First-principles data

[PW91] NiAs2O6 (P-31m): maximum local spin moment = 1.643 μB [expt.: ordered moment = 2.11 μB (for Ni)]
[PBE+U] BiMn3O6 (P6_3mc): maximum local spin moment = 3.900 μB
[HSE06] Sn2HfRuO6 (P4/mmm), with the lattice vectors of Sn2HfZrO6: maximum local spin moment = 1.640 μB
[PBEsol] Bi2RuAlO6 (Fm-3m) (remark: doubtful): maximum local spin moment = 0.417 μB
[mBJ] AlBiFe2O6 (R3): maximum local spin moment = 4.023 μB
[PBE+U] NaBiV2O6 (P1): maximum local spin moment = 0.990 μB
[HSE03] Co3Cu3Cd2N2 (P-4m2), (001)-plane biaxial strain: +1.6%: maximum local spin moment = 1.678 μB
[PBE] Y2Co3Ga9 (Cmcm): maximum local spin moment = 0.000 μB
[PBE+U] KFeTi3O8 (Cm): maximum local spin moment = 4.280 μB
[r2SCAN] PbFeBO4 (Pnma): maximum local spin moment = 4.130 μB
[rev-vdW-DF2] NiPSe3 (nickel phosphorus triselenide) (C2/m): maximum local spin moment = 0.883 μB
[PBE] Sr3V4In (I4/mcm): maximum local spin moment = 0.000 μB